Simulation summary

compound & space group & case & expt. & functional & remark & volume [Å³ per atom] \\
\hline
Ti$_4$Ta$_3$VC$_8$ & #12 & uniaxial strain ε = -1.2% along [001] & - & PET-OMAD-S (machine-learned potential) & - & 10.1 \\
RhCu & #187 & (0001) in-plane biaxial strain of +1% & - & DFT (PBEsol) & - & 12.9 \\
Fe$_2$CoNiB$_2$ & #42 & (001) in-plane biaxial strain of +2.25% & - & PET-OMat-S (machine-learned potential) & - & 9.1 \\
Sb$_3$InO$_4$Se$_2$ & #38 & pressurized to 8 GPa & - & MACE-MPA-0 (machine-learned potential) & - & 15.5 \\
TaNbC & #164 & (11$\bar{2}$0) in-plane biaxial strain of -1.5% & - & optB86b-vdW & - & 13.6 \\
Mn$_2$P & #189 & spin-unpolarized & Mn2P (P-62m): volume 12.26 Å³/atom (diffraction) & DFT-LDA & - & 10.4 \\
Ge$_2$Si & #12 & - & - & DFT (PBE) & - & 22.7 \\
GePb$_3$ & #115 & pressurized to 3 GPa & - & PET-OMAD-S (machine-learned potential) & - & 33.8 \\
Ag$_3$In$_3$SnSb & #25 & uniaxial strain ε = +2.4% along [010] & - & DFT (PBEsol) & - & 23.2 \\
rock salt AgCl & - & uniaxial strain ε = -1.5% along [001] & unstrained AgCl (Fm-3m): volume 21.33 Å³/atom (diffraction) & r2SCAN+D4 & - & 20.9 \\
h-BN & #194 & (0001) in-plane biaxial strain of +0.75% & unstrained BN (P63/mmc): volume 9.04 Å³/atom (diffraction) & DFT-LDA & - & 8.7 \\
SnO$_2$ & #74 & - & SnO2 (P42/mnm): volume 11.92 Å³/atom (diffraction) & DFT (PBEsol) & - & 21.7 \\
GeSn$_2$N$_4$ & #11 & - & - & r2SCAN+D3(BJ) & - & 15.1 \\
AgPbLaTeO$_6$ & #216 & - & - & MACE-MPA-0 (machine-learned potential) & - & 14.6 \\
Pd$_2$Si & #58 & - & Pd2Si (P-62m): volume 13.94 Å³/atom (diffraction) & DFT (r2SCAN) & - & 15.0 \\
ScAl$_2$B$_3$N$_6$ & #187 & - & - & r2SCAN+D3(BJ) & - & 12.6 \\
RuNiAl$_2$ & #123 & (001) in-plane biaxial strain of +1% & - & DFT (PBE) & - & 13.1 \\
beta′-TaRu & - & (001) in-plane biaxial strain of +1% & unstrained TaRu (P4/mmm): volume 15.96 Å³/atom (diffraction) & DFT-LDA & - & 15.3 \\
In6AlAs7 & I-4m2 & -4.5% uniaxial strain along [110] & - & DFT (PBEsol) & - & 27.0 \\
MgZn$_3$Te$_4$ & #156 & - & - & DFT (PBE) & - & 30.7 \\
L12 Fe$_3$Ga & - & uniaxial strain ε = +3% along [001] & unstrained Fe3Ga (Pm-3m): volume 12.45 Å³/atom (diffraction) & DFT (PBEsol) & - & 11.8 \\
rock salt CdO & - & - & volume 12.95 Å³/atom (diffraction) & DFT-LDA & - & 12.5 \\
Sn$_4$S$_2$Se$_3$Te$_3$ & #156 & - & - & vdW-DF-cx & doubtful: it relaxed to a cell whose proportions differ from the given one's by over 8% & 26.5 \\
W$_3$MoO$_{12}$ & #25 & (001) in-plane biaxial strain of +0.8% & - & DFT (PBEsol) & - & 14.0 \\
defect chalcopyrite ZnGa2S4 & I-4 & -1% uniaxial strain along [100] & - & PET-OMAD-S (machine-learned potential) & - & 20.3 \\
Co$_7$Ni & #25 & (001) in-plane biaxial strain of -0.75% & - & DFT (r2SCAN) & - & 10.5 \\
YScSi2O7 & C2 & +0.5% biaxial strain in the (001) plane & - & DFT (PBE) & - & 12.5 \\
EuAl$_2$Si$_2$ & #164 & - & volume 21.98 Å³/atom (293 K, diffraction) & DFT (PBE) & - & 21.3 \\
SiO$_2$ & #181 & uniaxial strain ε = +1.5% along [1$\bar{1}$00] & unstrained SiO2 (P6222): volume 13.23 Å³/atom (diffraction) & DFT (PBEsol) & - & 13.9 \\
ScYN$_2$ & #12 & - & - & SevenNet-l3i5 (machine-learned potential) & - & 13.2 \\
BaS$_2$ & #139 & - & BaS2 (C2/c): volume 29.04 Å³/atom (diffraction) & PBE+D3 & - & 28.9 \\
Hf4Sn2SiGeO16 & P-4m2 & +1.6% uniaxial strain along [110] & - & DFT (r2SCAN) & - & 12.1 \\